Task: estimate the DFT (PBE) result for the (001) face of Ta2MoSi6 in C222 (d_slab = 6.5 Å).
Answer: vacuum work function 4.19 eV

In experiments on WMoS2Se2 (alloy, P63/mmc), the optical gap is 1.74 eV (nanostructure, UV-Vis absorbance).
Q: What does LAK give for a rhenium-for-molybdenum substitution (Re_Mo) in WMoS2Se2 in P-6m2 (1/4 substitution)?
A: The calculated largest energy gap near the Fermi level is 0.368 eV and the calculated electronic gap between occupied and empty levels is 0.000 eV.